orthorhombic ThGeO4 in Cmcm, No. 63 was studied in DFT-r2SCAN, where its calculated band gap equals 4.60 eV. Within DFT-HSE06, Si2H(OH) in Cm is found to have a calculated band gap of 2.01 eV. As measured, Si2H(OH) (as-prepared planar siloxene) has an optical gap of 2.6 eV (approximate, as prepared, absorption taken as 1 minus reflection, diffuse reflectance). triclinic Ti2O3(CNO)2 in P-1, No. 2 was studied in r²SCAN+rVV10, where its calculated band gap equals 2.15 eV. Within DFT-HSE06, BiBrCl2 in Pnma is found to have a calculated band gap of 3.93 eV. Within DFT-HSE06, rhombohedral Sr2GaNbO6 in R-3, No. 148 is found to have a calculated band gap of 5.00 eV. When Sr2GaNbO6 (I4/m) is measured, the band gap is 3.8 eV (powder, diffuse reflectance). Within G0W0 with spin-orbit coupling, hexagonal CsMgI3 in P6_3/mmc, No. 194 is found to have a calculated band gap of 5.30 eV. In experiments on it, the band gap is 4.8 eV (CsNiCl3 type, approximate value). tetragonal CsHgCl3 in P4/mbm, No. 127 was studied in an optimally tuned hybrid with spin-orbit coupling, where its calculated band gap equals 2.49 eV. Within DFT-HSE06, monoclinic HgZnBO3 in Cm, No. 8 is found to have a calculated band gap of 3.73 eV.